According to SCAN, SiGe (P-6m2) has a mean atomic volume of 21 Å^3/atom. According to PET-OMat-S (machine-learned potential), HfRuN2 (P-6m2) (remark: without LO-TO splitting) has a top zone-centre optical mode of 494 1/cm. According to DFT-LDA, MgCd5S3Se3 (P3m1) has a calculated electronic band gap of 0.6 eV. When unstrained ZrO2 (P42/nmc) is measured, the volume is 11.16 Å³/atom (diffraction). At the MACE-MPA-0 (machine-learned potential) level, ZrO2 (#137) (biaxially strained by -1.5% in the (001) plane) shows a mean atomic volume of 12 Å^3/atom. At the GGA-PBE level, HfMoO4 (P21/c) shows a total magnetic moment per atom of 0.3 μ_B/atom. According to revPBE, Pb3HfZrTiO9 (P3m1) (+2% biaxial strain in the (0001) plane, other dimensions held) has a direction-averaged hole mass m_h (harmonic mean) of 1.828 mₑ, an E_strain of 10.33 meV atom⁻¹ and a mean biaxial stress (tension positive) of 5.460 GPa. According to r²SCAN, Ti4AlC2As (#187) (+2% strain applied along the [1-100] axis) has a mean transverse normal strain of -0.582 %. When HfSiO4 (I41/amd) is measured, the volume is 10.73 Å³/atom (diffraction). According to GGA-PBEsol, HfSiO4 (#164) has a mean atomic volume of 22 Å^3/atom. Experimentally, HfO2 (phase not stated) has a band gap of 5.8 eV (approximate). According to GW (G₀W₀@PBE), t-HfO2 has a calculated electronic band gap of 6.2 eV. In the lab, In (I4/mmm) shows a volume of 25.49 Å³/atom (diffraction). At the PET-OMat-S (machine-learned potential) level, In (R-3m) shows a mean atomic volume of 28 Å^3/atom. At the GGA-PBE level, Ga2NP (#115) (-3.6% strain along [100], no Poisson relaxation) shows a calculated electronic band gap of 0.0 eV. According to GGA-PBEsol, CeLaCo2Si2 (#99) has a calculated electronic band gap of 0.0 eV. According to PET-MAD-S 1.6 (machine-learned potential), InBN2 (#115) has a mean atomic volume of 10 Å^3/atom. At the r2SCAN+rVV10 level, TiSnS3Se (#156) shows a calculated smallest direct gap of 0.433 eV. According to r²SCAN, NaBr (#225) (using the NaCl cell parameters) has an average distance from each atom to its closest neighbor of 2.793 Å and a ⟨d⟩ from the Br site to its 6 NNs of 2.793 Å. According to LDA (VWN), WCo (#221) has a total magnetic moment per atom of 0.0 μ_B/atom. At the DFT-LDA level, W2O5 (Cmmm) shows a density of states within about 0.4 eV of the Fermi energy of 0.261 states/eV per atom. According to GGA-PBE, Cs2KGaF6 (#225) has a mean atomic volume of 19 Å^3/atom. According to GGA-PBE, Cd7S3Se2Te2 (Imm2) (-1% biaxial strain in the (010) plane) has a mean atomic volume of 29 Å^3/atom. At the DFT-LDA level, HfSi2O6 (#21) (+1.8% [100]/[010] shear strain) shows a CBM effective mass of 0.56 mₑ. According to SevenNet-l3i5 (machine-learned potential), Cs4KF5 (C2/m) has an arithmetic mean of the Voigt and Reuss shear moduli of 11.08 GPa, a Hill-averaged Young's modulus of 27.96 GPa, a VRH Poisson's ratio of 0.262, a speed of sound (longitudinal, polycrystalline) of 2.894 km s⁻¹, a speed of sound (shear waves, polycrystal) of 1.644 km s⁻¹ and a Debye characteristic temperature from elastic data of 181.5 K. According to GGA-PBEsol, LaRu3GeSi (#191) has a density of states within about 0.4 eV of the Fermi energy of 0.860 states/eV per atom and a relative energy E_rel (reference: P-6c2 ordering) of -4.919 meV atom⁻¹. At the optB88-vdW level, MgCN2 (R-3m) shows a calculated smallest direct gap of 4.674 eV. Experiment gives unstrained K2SnCl6 (P4/mnc) a volume of 27.61 Å³/atom (diffraction). At the PET-OMat-S (machine-learned potential) level, K2SnCl6 (#14) (biaxially strained by +0.8% in the (010) plane) shows a mean atomic volume of 32 Å^3/atom.